Simulation summary

ordered Ba0.5Ca0.5FCl (space group No. 166) by PBE -> CBM effective mass 1.01 m0
Fe2Ni (space group No. 164), biaxially strained by +2% in the (0001) plane by PET-OMat-S (machine-learned potential) -> strain energy Es 8.403 meV/atom, average in-plane normal stress (+ tensile, − compressive) 5.492 GPa
CsAu (space group No. 221), -2.25% axial strain along [111] at fixed cross-section by HSE06 -> theoretical lowest direct band-gap energy E_dir 1.148 eV
ordered Si0.5Ge0.5 (space group No. 44) by PBEsol -> bulk elastic modulus 81 GPa
T-La2CuO4 (space group No. 139), uniaxial strain ε = +2% along [001] by r²SCAN -> average transverse strain -0.557 %
Zr2TiC3 (space group No. 164) by PET-MAD-S 1.6 (machine-learned potential) -> cell volume per atom 12.2 Å3/atom
CO2 (space group P42/mnm) by HSE06@PBE -> theoretical band gap 1.92 eV
B2 MgAg, uniaxial strain ε = +1.5% along [110] by PBE (remark: without LO-TO splitting) -> ω_max(Γ) 198 cm⁻¹
FePtO3 (space group No. 63), P = 4 GPa by r²SCAN -> theoretical band gap 0.00 eV
ordered NaCl0.5Br0.5 (space group No. 166), biaxially strained by +1% in the (10-10) plane by MACE-MPA-0+D3(BJ) (machine-learned potential) -> strain energy Es 0.661 meV/atom, average in-plane normal stress (+ tensile, − compressive) 0.437 GPa
ordered Zr0.25Ti0.75Si (space group No. 36) by r²SCAN+rVV10 (remark: doubtful: it includes the strain energy of another functional's geometry) -> enthalpy of formation -0.83 eV per atom
TiMn2 (space group P63/mmc), -1.5% uniaxial strain along [1-100] by PET-OMAD-S (machine-learned potential) -> cell volume per atom 12.1 Å3/atom [experiment: unstrained TiMn2 (P63/mmc): volume = 13.38 Å³/atom (diffraction)]
Lu2CoIn3 (space group No. 194) by MACE-MPA-0 (machine-learned potential) -> cell volume per atom 21.6 Å3/atom
ordered Mg0.5Cd0.5SnO3 (space group No. 146), biaxially strained by +2% in the (0001) plane by PBE -> CBM effective mass 0.20 m0
Ca5CdO6 (space group No. 8) by MACE-MPA-0 (machine-learned potential) (remark: without LO-TO splitting) -> ω_max(Γ) 454 cm⁻¹
Sb4SSe2Te3 (space group Cm), +1% biaxial strain in the (001) plane by PBE+D3(BJ) -> strain energy Es 1.077 meV/atom, average in-plane normal stress (+ tensile, − compressive) 0.627 GPa
SbSI (space group No. 62), biaxially strained by +2% in the (001) plane by HSE06@PBE -> theoretical band gap 2.17 eV [experiment: unstrained SbSI (Pnma): band gap = 1.9 eV (powder, room-temperature diffuse reflectance)]
AuCNS (space group No. 186) by PET-MAD-S 1.6 (machine-learned potential) -> enthalpy of formation 0.41 eV per atom
cubic BaTiO3 (space group No. 221), biaxially strained by -0.8% in the (001) plane by LDA -> cell volume per atom 12.2 Å3/atom [experiment: unstrained BaTiO3 (Pm-3m): volume = 12.89 Å³/atom (diffraction)]
Al3P2As (space group Imm2), on the lattice of Ga3P2As by r²SCAN+D3(BJ)-ATM -> theoretical band gap 1.77 eV
L11 NiCu, -3.6% equibiaxial strain in (0001), other strain components zero by r²SCAN (remark: doubtful) -> total magnetic moment per atom 0.13 μB/atom
ordered KTa0.5Nb0.5O3 (space group No. 160), biaxially strained by -0.75% in the (0001) plane by LDA -> cell volume per atom 12.2 Å3/atom
MgB2H8 (space group No. 164) by PBE+D3(BJ) -> crystallographic density Dx 0.888 g/cm³, mean distance to the closest neighbouring atom 1.274 Å, lattice constant a 4.536 Å, average first-shell bond length around the H site 1.218 Å [experiment: MgB2H8 (γ, Ia-3d): density = 0.5431 g/cm³]
AuCuSn2 (space group No. 164) by PET-MAD-S 1.6 (machine-learned potential) (remark: without LO-TO splitting) -> ω_max(Γ) 204 cm⁻¹
ordered In0.125Al0.875P0.625As0.375 (space group No. 8), same cell size and shape as InGa7P5As3 by PBEsol -> theoretical band gap 1.36 eV
TaSi3C2Ge2 (space group No. 8) by MACE-MPA-0 (machine-learned potential) (remark: without LO-TO splitting) -> ω_max(Γ) 695 cm⁻¹
Si2CO6 (space group No. 5) by PBEsol -> theoretical band gap 6.13 eV
Si3NbC4 (space group No. 65) by PET-OMat-S (machine-learned potential) (remark: without LO-TO splitting) -> ω_max(Γ) 779 cm⁻¹
Mg3ZnO4 (space group C2/m), +1.5% biaxial strain in the (001) plane, other dimensions held by PET-OMat-S (machine-learned potential) -> lowest zone-center optical phonon frequency (negative if imaginary) 129.1 cm⁻¹
SnF2 (space group No. 92), uniaxial strain ε = +0.8% along [100] by GLLB-SC -> theoretical band gap 5.34 eV
Cs3TiF7 (space group No. 127) by HSE06 -> theoretical lowest direct band-gap energy E_dir 4.877 eV
Ge by PBEsol (remark: without LO-TO splitting) -> ω_max(Γ) 285 cm⁻¹ [experiment: highest zone-centre phonon = 300 cm⁻¹ (at room temperature, by Raman spectroscopy, on intrinsic Ge)]